Formula  Symmetry  Case  Method  Volume [Å³ per atom]  measured
molybdenum tungsten iridium germanide (MoWIr₆Ge₈)  R3  at 12 gigapascals  SevenNet-l3i5 (machine-learned potential)  14.3  -
Sn3Ge2SiN8  R3m  -  PBEsol  11.2  -
Cu2ZnGeS4  Fmm2  -  PBEsol  18.2  -
Al5Ga3As6Sb2  Cm  -  PBEsol  24.3  -
C₁₄H₈O₂  P2₁/c  at 1 gigapascals  HSE06+D3  9.1  C14H8O2 (P21/c) at ambient pressure: volume = 9.81 Å³/atom (197 K, diffraction)
bismuth silver selenide (BiAgSe₂)  P4̄2₁m  -  PBEsol  25.9  BiAgSe2 (R-3m): volume = 24.77 Å³/atom (diffraction)
Bi₂O₂Se  I4/mmm  -  HSE06  18.4  volume = 18.49 Å³/atom (diffraction)
Ni3In2Sn3  R-3m  -  LDA  18.0  -
C15b Laves phase SnCu₄Mg  -  -1.5% axial strain in the [001] direction  PBEsol  14.0  -
RhPt₃ intermetallic  Pm3̄m  (001) in-plane biaxial strain of +2.4%  LAK  15.9  -
vanadium tungsten silicide (VW₂Si₆)  Immm  at 8 gigapascals  PBEsol  12.7  -
Pb₇SSe₅Te  R3m  -  PET-OMAD-S (machine-learned potential)  28.7  -
Zr₃Nb₃Ir₂ intermetallic  Pmm2  -  PET-OMat-S (machine-learned potential)  18.6  -
Pd₃SeS₅  R3  (0001) in-plane biaxial strain of -1%  rev-vdW-DF2  17.5  -
nickel copper germanide (NiCu₆Ge)  P6̄m2  -  r2SCAN  11.7  -
GeCSi₆  Cmm2  -  PET-MAD-S 1.6 (machine-learned potential)  18.8  -
ZrAgZn₆ intermetallic  P4/mmm  -  r2SCAN  15.6  -
N-Nb₂O₅  C2/m  (001) in-plane biaxial strain of -2.4%  PET-MAD-S 1.6 (machine-learned potential)  13.5  unstrained Nb2O5 (C2/c): volume = 11.91 Å³/atom (diffraction)
PuRh₃ intermetallic  Pm3̄m  (110) in-plane biaxial strain of +3%  MS-B86bl  15.8  unstrained PuRh3 (Pm-3m): volume = 16.51 Å³/atom (diffraction)
Bi₂ScZr₃La₄Sb₂  C2  -  r2SCAN  29.1  -
Ba₂P₂O₇  C2/m  -  MACE-MPA-0 (machine-learned potential)  17.3  Ba2P2O7 (Pnma): volume = 16.36 Å³/atom (296 K, diffraction)
Sc₂GeSe₄  C2/m  -  PBEsol  23.6  -
gold indium tin antimonide (Au₆In₂SnSb)  P6̄m2  -  PET-OMat-S (machine-learned potential)  22.8  -
VMnGaC  P-3m1  -  LDA  10.9  -
Sc₃HfCo₄ intermetallic  Pmmm  NM calculation  PBEsol  14.6  -
scandium tin lead nitride (Sc₈SnPb₃N₂)  Amm2  -  r2SCAN  20.8  -
indium aluminum phosphide (In₄AlP₅)  I4̄m2  -  r2SCAN  24.6  -
La₂NiGa₁₀ intermetallic  I4/mmm  (100) in-plane biaxial strain of +3%  r2SCAN  19.5  -
Ti5Ir  P4/mmm  -  r2SCAN  16.4  -
Hf₂NbMn₃ intermetallic  R3̄m  -  PBEsol  15.0  -
cobalt nickel sulfide (Co₃NiS₆)  R3̄  -  r2SCAN  14.7  -
Hg₂Mg₂SSe₃  R3m  -  r2SCAN  27.0  -